Computed values

At the DFT (PBE) level, RuRe4 (I4/mmm) (at 3 GPa) shows an a of 2.743 Å, a c-axis lattice parameter of 19.44 Å, a crystallographic density Dx of 19.21 g/cc and an average distance from each atom to its closest neighbor of 2.727 Å.
According to rVV10, Ba2TiSnO6 (P4/mmm, no. 123) has a crystallographic density Dx of 6.418 g/cc, an average distance from each atom to its closest neighbor of 2.192 Å, an a of 4.118 Å, a c-axis lattice parameter of 8.196 Å and a ⟨dNN⟩ (Ba site, 8-fold coordination) of 2.886 Å.
At the SevenNet-l3i5 (machine-learned potential) level, Sr3Ti2SnO9 (P4/mmm) (+1.5% biaxial strain in the (001) plane) shows a cell volume per atom of 13.1 Å³ per atom.
At the DFT (PBE) level, defect chalcopyrite cadmium indium telluride (I-4, no. 82) (uniaxially strained by +1.6% along [001], zero transverse strain) shows a conduction-band effective mass of 0.09 m0. As measured, unstrained CdIn2Te4 (I-4) has an electron mass of 0.15 m_e (approximate, nearly independent of composition across the CdIn2Se4-CdIn2Te4 alloys, thermoelectric power).
At the PET-MAD-S 1.6+D3(BJ) (machine-learned potential) level, In2AlP2Sb (Imm2, no. 44) (uniaxially strained by +2% along [001], zero transverse strain) shows a strain energy per atom of 2.751 meV/atom and a uniaxial stress σ (positive in tension) of 1.685 GPa.
At the DFT (PBEsol) level, matlockite-type CaFI shows an ε(0) of 8.5.
According to DFT (r2SCAN), ordered Hf0.25Ti0.75Si2 (C222, no. 21) has an electronic density of states near the Fermi level (within about 0.4 eV) of 0.312 states/eV per atom.
At the DFT (PBE) level, MnNiZnSn (P4mm, no. 99) shows an electronic density of states near the Fermi level (within about 0.2 eV) of 0.574 states/eV per atom, a mean carrier speed at the Fermi energy of 4.101 10⁵ m/s, a spin polarisation in the vicinity of the Fermi level of -29.49 % and a max. atomic spin moment ms of 3.297 μB.
According to HSE06@PBE, orthorhombic magnesium germanium nitride (biaxial ε∥ = +3%, (100) plane) has a calculated smallest direct gap of 3.873 eV. Measurements on MgGeN2 (Pna21) find a band gap of 4.28 eV (film, optical transmittance).
At the DFT (r2SCAN) level, Sc2GaN3 (Immm) shows a cell volume per atom of 10.9 Å³ per atom.
According to DFT (PBE), MgCdHgSe3 (P3m1, no. 156) has a conduction-band effective mass of 0.04 m0.
According to PET-MAD-S 1.6+D3(BJ) (machine-learned potential), TiPtS4 (P2/m, no. 10) has a cell volume per atom of 19.0 Å³ per atom.
According to rev-vdW-DF2, GeSi3C6 (R3m) has an a of 2.816 Å, a c-axis lattice parameter of 44.40 Å, a crystallographic density Dx of 3.740 g/cc, an average distance from each atom to its closest neighbor of 1.744 Å, a d_min(Si–first shell) of 1.819 Å and a maximum distance from Si to its first-shell neighbors of 2.386 Å.
According to DFT (PBE), ordered Ge0.125Si0.875C (P3m1, no. 156) (+1.5% [1-100]/[0001] shear strain) has a strain energy per atom of 1.151 meV/atom and a τ of 2.298 GPa.
According to MACE-MPA-0 (machine-learned potential), CuZn3O4 (Amm2, no. 38) has a heat of formation of -1.28 eV atom⁻¹.
At the PBE+D3(BJ) level, TaAsCl (R3m, no. 160) shows an electronic density of states near the Fermi level (within about 0.2 eV) of 0.456 states/eV per atom.
According to DFT (PBE), ordered SrZr0.5Ti0.5O3 (P4mm, no. 99) (remark: without LO-TO splitting) has a highest phonon wavenumber at q = 0 (without LO–TO splitting) of 764 cm^-1.
According to DFT (LDA), MoSeTe (P6_3mc, no. 186) (biaxial ε∥ = -0.8%, (0001) plane) has a strain energy per atom of 1.843 meV/atom and a half-trace of the in-plane stress tensor (compression negative) of -1.621 GPa.
At the SevenNet-0 (machine-learned potential) level, cobalt aluminide (CoAl) (R-3m, no. 166) (uniaxial strain ∥ [11-20]: +1.5%) shows a strain energy per atom of 0.602 meV/atom and a uniaxial stress σ (positive in tension) of 0.848 GPa.
At the SevenNet-0 (machine-learned potential) level, Ag6InSn (P4/mmm, no. 123) shows a C44 of 11.08 GPa.
According to DFT (PBEsol), ordered PbSn0.5Ge0.5 (P-4m2, no. 115) (uniaxial strain ∥ [110]: -2%) has a cell volume per atom of 34.6 Å³ per atom.
According to revTPSS, NaLaZr2O6 (Fm-3m, no. 225) (remark: doubtful: it includes the strain energy of another functional's geometry) has an energy per atom referenced to the P4/mmm structure of 99.30 meV/atom.
According to LDA (VWN), nickel oxide (NiO) (Fm-3m, no. 225) (biaxial ε∥ = +0.75%, (001) plane) (remark: not the ground state) has a net spin moment of 0.00 μ_B/atom.
According to DFT (LDA), NbMoIr6 (P-6m2, no. 187) (at a pressure of 2.5 GPa) has an electronic density of states near the Fermi level (within about 0.2 eV) of 0.466 states/eV per atom.
At the PBE+D3(BJ) level, InVS2Se2 (Cm, no. 8) (uniaxial strain ∥ [001]: +2.25%) shows a net spin moment of 0.33 μ_B/atom.
At the PBE+D3(BJ) level, TaSSe (P-6m2, no. 187) (cell parameters taken from ReSSe) shows an average distance from each atom to its closest neighbor of 2.498 Å and a ⟨dNN⟩ (Ta site, 6-fold coordination) of 2.498 Å.
At the DFT (PBE) level, zincblende boron nitride (at a pressure of 6 GPa) shows an a of 3.607 Å, a crystallographic density Dx of 3.513 g/cc, an average distance from each atom to its closest neighbor of 1.562 Å, a d_min(N–first shell) of 1.562 Å, a maximum distance from N to its first-shell neighbors of 1.562 Å and a ΔV/V0 of -1.551 %. In experiments on BN (cubic (fcc), F-43m) at ambient pressure, a = 3.615 Å. In experiments on BN (zincblende, F-43m) at ambient pressure, the density is 3.4 g/cm³ (technical-grade ceramic, approximate guide value).
According to DFT (LDA), AgTl (P4/mmm, no. 123) (cell parameters taken from AgCd) (remark: doubtful) has a mean carrier speed at the Fermi energy of 12.39 10⁵ m/s.
According to rev-vdW-DF2, Ge4STe3 (Pm) (+1.5% biaxial strain in the (001) plane) has a strain energy per atom of 3.631 meV/atom and a half-trace of the in-plane stress tensor (compression negative) of 1.411 GPa.
At the DFT (PBE) level, a nanosheet of mercuric chloride (HgCl2) shows a conduction-band effective mass of 0.66 m0.
At the DFT (LDA) level, TaFe2 (Fd-3m, no. 227) shows a net spin moment of 0.40 μ_B/atom.
According to DFT (PBEsol), T2-Mo5B2Si (at a pressure of 5 GPa) has an a of 5.967 Å, a c-axis lattice parameter of 10.95 Å, a crystallographic density Dx of 9.021 g/cc, an average distance from each atom to its closest neighbor of 2.279 Å, a d_min(B–first shell) of 2.054 Å and a maximum distance from B to its first-shell neighbors of 2.371 Å. In the lab, Mo5B2Si (T2, I4/mcm) at ambient pressure shows a density of 8.81 g/cm³. In the lab, Mo5B2Si (I4/mcm) at ambient pressure shows a = 6.001, c = 11.022 Å (powder X-ray diffraction).